First-principles data

NbTaRb2O6 (Fm-3m, #225) | r2SCAN | atomic volume: 13.2 Å^3/atom
Sn4Cu3Pt (P2/m, #10) | LDA | atomic volume: 18.5 Å^3/atom
Pd2Pt2GeSi3 (Pm, #6) | MACE-MPA-0 (machine-learned potential) | atomic volume: 15.4 Å^3/atom
CoSc3B2C2 (Imm2, #44), biaxially strained by +0.5% in the (010) plane | PBEsol | atomic volume: 11.7 Å^3/atom
CNb2 (P-3m1, #164) | PBEsol | atomic volume: 13.8 Å^3/atom
aluminium nitride (P-6m2, #187) | LDA | atomic volume: 8.6 Å^3/atom; vs expt.: AlN (P63mc): volume 10.43 Å³/atom (diffraction)
ordered Cd0.5Zn0.5S (P3m1, #156) | Stillinger-Weber (force field) | atomic volume: 22.1 Å^3/atom
CoCu2Al6 (P-3m1) | PBEsol | atomic volume: 15.5 Å^3/atom
ordered GaP0.2As0.8 (R3m, #160) | r2SCAN | atomic volume: 22.2 Å^3/atom
epsilon-Hf3N2, biaxially strained by +2% in the (0001) plane | PBEsol | atomic volume: 14.0 Å^3/atom
ordered Hf0.5Zr0.5O2 (R-3m, #166) | MACE-MPA-0+D3(BJ) (machine-learned potential) | atomic volume: 11.0 Å^3/atom
HfSi2O6 (C2, #5) | PET-OMAD-S (machine-learned potential) | atomic volume: 15.5 Å^3/atom
Au4OS (P-43m, #215) | PBEsol | atomic volume: 20.1 Å^3/atom
LiFeS2 (C2/m) | PET-OMat-S (machine-learned potential) (remark: not the ground state) | atomic volume: 14.3 Å^3/atom
Cu3In2YO6 (C2/m, #12) | MACE-MPA-0+D3(BJ) (machine-learned potential) | atomic volume: 14.6 Å^3/atom
ordered Hf0.5Ti0.5O2 (C2/m, #12), biaxially strained by +4.5% in the (001) plane | PBEsol | atomic volume: 14.0 Å^3/atom
Sn3SiO8 (Cmmm), at 5 GPa | SevenNet-l3i5 (machine-learned potential) | atomic volume: 11.1 Å^3/atom
PZT 60/40 (R3m, #160) | PBE | atomic volume: 14.2 Å^3/atom
PbSiP2 (R3m, #160), under an applied pressure of 3 GPa | LDA | atomic volume: 23.2 Å^3/atom
Cu2NiCo (P4mm, #99) | EAM (force field) | atomic volume: 11.4 Å^3/atom
Zr2NO (R-3m, #166) | SevenNet-l3i5 (machine-learned potential) | atomic volume: 12.3 Å^3/atom
NiCo3RuSi10 (Cm, #8), under an applied pressure of 12 GPa | MACE-MPA-0 (machine-learned potential) | atomic volume: 12.7 Å^3/atom
RuOsB4 (Pmm2, #25), biaxially strained by -2% in the (001) plane | r2SCAN | atomic volume: 8.8 Å^3/atom
ordered InP0.5As0.5 (P-4m2, #115) | PET-MAD-S 1.6 (machine-learned potential) | atomic volume: 27.0 Å^3/atom
In2AlGaAs4 (P3m1) | PBEsol | atomic volume: 25.5 Å^3/atom
boron nitride (Fmm2, #42), biaxially strained by -1.2% in the (010) plane | optB88-vdW | atomic volume: 8.6 Å^3/atom; vs expt.: unstrained BN (F-43m): volume 5.91 Å³/atom (diffraction)
MoSi2-type CuHf2 | PBE | atomic volume: 18.7 Å^3/atom; vs expt.: volume 18.64 Å³/atom (diffraction)
BiPbAg2Ca4 (R-3m, #166) | PBE | atomic volume: 27.9 Å^3/atom
thallium indium sulfide-III (P63/mmc, #194), biaxially strained by +2% in the (11-20) plane | MACE-MPA-0 (machine-learned potential) | atomic volume: 25.4 Å^3/atom; vs expt.: unstrained TlInS2 (P63/mmc): volume 23.43 Å³/atom (diffraction)
V2N (I41/amd) | PBEsol | atomic volume: 10.4 Å^3/atom
ordered Sn0.5Ge0.25Si0.25 (Pmm2, #25) | GFN1-xTB (tight binding) | atomic volume: 27.6 Å^3/atom
Hg6SeTe5 (P2/m, #10) | PBEsol | atomic volume: 26.8 Å^3/atom